Q: What does PBEsol give for Nb2CN (Fd-3m)?
A: The electronic density of states near the Fermi level (within about 0.4 eV) is 0.359 states/eV per atom and the ΔE relative to the P4/mmm configuration is -23.16 meV atom⁻¹.

Q: What does PBEsol give for Si4TiZr (C2/m) ((010) in-plane biaxial strain of +0.5%)?
A: The electronic density of states near the Fermi level (within about 0.4 eV) is 0.290 states/eV per atom, the energy relative to the unstrained structure is 0.592 meV atom⁻¹ and the average in-plane stress (σ_xx + σ_yy)/2 (tensile > 0) is 1.262 GPa.

Q: What does PBE+D3(BJ) give for Sc2Se2Te (R3m) ((0001) in-plane biaxial strain of -1%)?
A: The cell volume per atom is 24.3 Å³ per atom.

Q: What does PBE give for Ge3N8Si3 (Pm)?
A: The directionally averaged hole effective mass (harmonic mean) is 1.348 mₑ.

Q: What does PBE give for NaCl-type gallium(III) antimonide?
A: The electronic density of states near the Fermi level (within about 0.2 eV) is 0.591 states/eV per atom, the average v_F is 11.31 10⁵ m/s and the energy difference ΔE with respect to the Pm-3m phase is -87.20 meV atom⁻¹.

Task: estimate the PBE result for InPd2Sb (Pmma).
Answer: calculated density 8.960 g/cm3, ⟨d_NN⟩ 2.758 Å, cell parameter a 5.623 Å, b 4.186 Å, unit-cell parameter c 7.077 Å and average distance from the Pd site to its 8 nearest neighbors 2.781 Å

Q: What does PET-OMAD-S (machine-learned potential) give for CNTi2V2 (C2/m) (remark: without LO-TO splitting)?
A: The highest Γ-point phonon frequency is 794 cm⁻¹.

Q: What does PBEsol give for CdHgTe2 (R3m)?
A: The calculated density is 6.855 g/cm3, the ⟨d_NN⟩ is 2.815 Å, the cell parameter a is 4.603 Å, the unit-cell parameter c is 22.50 Å and the average distance from the Te site to its 4 nearest neighbors is 2.817 Å.

Q: What does PBE give for B20 cobalt monosilicide (P213) (remark: without LO-TO splitting)?
A: The highest Γ-point phonon frequency is 424 cm⁻¹.
Experimentally, CoSi (P213) has a highest zone-centre phonon of 423.4 cm⁻¹ (B20 cubic, single crystal, 40 K, inelastic neutron scattering).

Task: estimate the HSE06@PBE result for O5PbW (Pc).
Answer: calculated direct band gap 2.052 eV

Q: What does HSE06@PBE give for tetragonal hafnium dioxide (-3% biaxial (001) strain at constant perpendicular cell length)?
A: The calculated direct band gap is 6.561 eV.
As measured, unstrained HfO2 (monoclinic, P21/c) has a smallest direct gap of 5.61 eV (powder, 300 K, diffuse reflectance).

Task: estimate the PET-OMat-S (machine-learned potential) result for O8Si3Sn (C2/m) ((010) in-plane biaxial strain of +1%).
Answer: energy relative to the unstrained structure 2.213 meV atom⁻¹ and average in-plane stress (σ_xx + σ_yy)/2 (tensile > 0) 3.751 GPa

Task: estimate the PET-OMat-S (machine-learned potential) result for K2PtSSe (Pmmm) (remark: without LO-TO splitting).
Answer: highest Γ-point phonon frequency 322 cm⁻¹

Q: What does LDA give for Fe2OSe (I-4m2) (remark: not the ground state; doubtful)?
A: The spin polarization near E_F is -54.09 % and the highest spin moment of any atom is 2.365 Bohr magnetons.

Task: estimate the LDA result for zinc(II) oxide (ZnO) (P4/nmm) (remark: doubtful: it relaxed to a cell whose proportions differ from the given one's by over 8%).
Answer: wavenumber of the lowest-lying optical phonon at the Brillouin zone centre (negative if imaginary) -317.4 cm⁻¹

Q: What does HSEsol give for Sb4SeTe5 (Cm)?
A: The calculated direct band gap is 0.551 eV.

Task: estimate the PBE result for Cd3HgS3Se (P3m1).
Answer: elastic modulus C44 13.73 GPa, Voigt-Reuss-Hill Poisson ratio ν_VRH 0.358, longitudinal sound velocity v_l (polycrystalline) 3.628 km s⁻¹, transverse elastic wave velocity in the polycrystal 1.707 km s⁻¹ and Θ_D (elastic) 190.1 K

Q: What does PBEsol give for gamma-Si3N4 (Fd-3m)?
A: The calculated direct band gap is 3.312 eV.
In experiments on it, the band gap is 4.8 eV (cubic spinel, powder, soft X-ray absorption and emission spectroscopy).

Task: estimate the PET-OMAD-S (machine-learned potential) result for ScGa3Al2N6 (Cm) (-0.75% uniaxial strain along [100]).
Answer: cell volume per atom 11.5 Å³ per atom

Task: estimate the PBE result for HfN5Ti4 (R-3m) (-0.75% uniaxial deformation along [11-20]).
Answer: cell volume per atom 10.0 Å³ per atom

Task: estimate the PBEsol result for Pd2CuSn (P3m1) (on the lattice of Ag2CuSn).
Answer: electronic density of states near the Fermi level (within about 0.2 eV) 0.550 states/eV per atom and average v_F 5.097 10⁵ m/s

Task: estimate the SCAN result for HfO4W (Cmmm) (under an applied pressure of 8 GPa).
Answer: electronic density of states near the Fermi level (within about 0.2 eV) 0.662 states/eV per atom

Q: What does PBEsol give for simple cubic elemental bismuth?
A: The electronic density of states near the Fermi level (within about 0.2 eV) is 0.550 states/eV per atom, the average v_F is 16.98 10⁵ m/s, the Voigt–Reuss–Hill shear modulus is 17.56 GPa, the polycrystalline Young's modulus (Hill) is 47.45 GPa, the elastic modulus C11 is 136.5 GPa and the elastic modulus C12 is 11.20 GPa.
As measured, Bi (R-3m) has a shear modulus of 12 GPa (static). As measured, Bi (rhombohedral, R-3m) has a Young's modulus of 32 GPa.

Q: What does MACE-MPA-0 (machine-learned potential) give for AlHf2InO6 (P4/mmm) (remark: without LO-TO splitting)?
A: The highest Γ-point phonon frequency is 792 cm⁻¹.

Task: estimate the PBEsol result for N5Sc3Y2 (C2/m) ((001) in-plane biaxial strain of +0.75%).
Answer: cell volume per atom 12.6 Å³ per atom

Task: estimate the rSCAN result for an isolated sheet of GST-124 (GeSb2Te4) (in-plane uniaxial ε = +0.5%, ⊥ shortest lattice translation).
Answer: energy relative to the unstrained structure 0.094 meV atom⁻¹ and uniaxial stress (tension positive) 0.357 N/m

Task: estimate the SevenNet-l3i5 (machine-learned potential) result for rock-salt LaSe (Fm-3m) (remark: without LO-TO splitting).
Answer: highest Γ-point phonon frequency 170 cm⁻¹

Task: estimate the HSE06@PBE result for InPS2Te2 (C2) ((001) in-plane biaxial strain of -1%).
Answer: calculated energy gap 0.99 eV

Q: What does r2SCAN give for O16Si3Sn9 (C222) (remark: doubtful)?
A: The directionally averaged hole effective mass (harmonic mean) is 1.677 mₑ.

Task: estimate the MS2 result for carborundum (SiC) (P63/mmc).
Answer: electronic density of states near the Fermi level (within about 0.2 eV) 0.090 states/eV per atom

Task: estimate the r2SCAN+D3(BJ) result for Br2CuLi (P-4m2) ((001) in-plane biaxial strain of +1.5%).
Answer: cell volume per atom 22.3 Å³ per atom

Q: What does PET-OMat-S (machine-learned potential) give for RuAl2Co (Fm-3m) (at 10 GPa)?
A: The cell volume per atom is 12.0 Å³ per atom.